Computed values

With PBEsol, we obtain for Ti2CuAl in P4/mmm a C13 of 111.6 GPa, a C33 of 182.4 GPa, a C44 of 107.5 GPa, an unscreened plasma energy averaged over polarisation directions of 3.795 eV, an unscreened plasma energy in the basal plane of 4.099 eV and a Drude plasma energy ħω_p along the c axis of 3.099 eV. Calculations on ScB2C2 in P4/mbm with PET-OMAD-S (machine-learned potential) yield a C44 of 64.40 GPa, a Poisson's ratio (Hill) of 0.242, a longitudinal wave speed cL in a polycrystal of 10.11 km/s, a polycrystalline transverse sound velocity of 5.896 km/s and a Debye temperature from elastic constants of 940.5 K. Calculations on CuIr in P4/mmm with PBE yield a density of states within about 0.2 eV of the Fermi energy of 1.571 states/eV per atom and an average electron speed at the Fermi level of 3.354 10⁵ m/s. Calculations on cubic dirubidium selenide with HSE06@PBE yield a calculated minimum vertical band gap of 3.065 eV. With PBE+D3(BJ), we obtain for NaCl-type calcium monotelluride a volume per atom of 31 Å^3/atom. Experiment gives it a volume of 31.93 Å³/atom (diffraction). Calculations on zinc-blende cadmium monosulfide (-3.6% biaxial strain in the (001) plane) with PBE yield an orientationally averaged effective hole mass (harmonic average) of 0.281 m_e, an energy difference ΔE with respect to the unstrained lattice of 10.96 meV/atom and a ⟨σ∥⟩ (tension positive) of -1.863 GPa. Experiment gives unstrained CdS (wurtzite, zincblende) a hole mass of 0.8 m_e (300 K). With GFN1-xTB (tight binding), we obtain for rock-salt lead monoselenide (at 6 GPa) a volume per atom of 25 Å^3/atom. In experiments on PbSe (Fm-3m) at ambient pressure, the volume is 28.67 Å³/atom (298 K, diffraction). Calculations on HfTaC2 in P4/nmm with PBEsol yield a lowest zone-centre optic mode frequency (negative when imaginary) of 112.7 cm⁻¹, a phonon contribution to the basal-plane electrical resistivity at 300 K of 23.71 micro-ohm cm, a 300 K lattice-scattering resistivity along c of 23.70 micro-ohm cm, an electron-phonon interaction constant lambda of 0.584 and an electron mean free path (EMFP) at 300 K of 5.796 nm. With MACE-MPA-0+D3(BJ) (machine-learned potential), we obtain for zinc-blende InP in F-43m (at 1 GPa) a volume per atom of 26 Å^3/atom. As measured, InP (F-43m) at ambient pressure has a volume of 25.03 Å³/atom (diffraction). With revPBE, we obtain for RuIrAgCu in P3m1 a volume per atom of 15 Å^3/atom. With PBE, we obtain for C15 SrPd2 a density of states within about 0.2 eV of the Fermi energy of 0.426 states/eV per atom. Calculations on cubic lutetium dihydride (at 8 GPa) with MACE-MPA-0 (machine-learned potential) yield a volume per atom of 10 Å^3/atom. In experiments on LuH2 (Fm-3m) at ambient pressure, the volume is 10.62 Å³/atom (diffraction). Calculations on A15 V3Si in Pm-3n (on the lattice of V3Co) with PBE yield a density of states within about 0.2 eV of the Fermi energy of 1.439 states/eV per atom. With SevenNet-0 (machine-learned potential), we obtain for PtCoNiAl3 in P4mm a lowest zone-centre optic mode frequency (negative when imaginary) of 47.99 cm⁻¹. With LDA, we obtain for MgPt in P-6m2 (on the lattice of LiPt) a density of states within about 0.2 eV of the Fermi energy of 0.446 states/eV per atom and an average electron speed at the Fermi level of 8.223 10⁵ m/s. With PBE, we obtain for ZnO (zinc monoxide) in F-43m (at 9 GPa) a calculated minimum vertical band gap of 0.762 eV. When ZnO (zinc blende, F-43m) at ambient pressure is measured, the band gap is 3.27 eV. With PBEsol, we obtain for rock-salt strontium monotelluride a volume per atom of 36 Å^3/atom. Calculations on ScTlSe2 in R-3m with rev-vdW-DF2 yield a volume per atom of 26 Å^3/atom. With SevenNet-l3i5 (machine-learned potential), we obtain for GaAlSb2 in C222 a volume per atom of 24 Å^3/atom. With PET-OMat-S (machine-learned potential), we obtain for BAl2PAs2 in P3m1 a bulk modulus B of 84 GPa. With r2SCAN, we obtain for HgZnAs in F-43m an enthalpy of formation of 0.2 eV/atom. Calculations on fluorite cadmium difluoride in Fm-3m with BLYP+D3 yield a volume per atom of 14 Å^3/atom. When it is measured, the volume is 13.03 Å³/atom (diffraction). With PBEsol, we obtain for CuZnP in F-43m a lowest zone-centre optic mode frequency (negative when imaginary) of 122.4 cm⁻¹. Calculations on PbAl2C2 in P-3m1 with revPBE yield a calculated electronic band gap of 0.0 eV.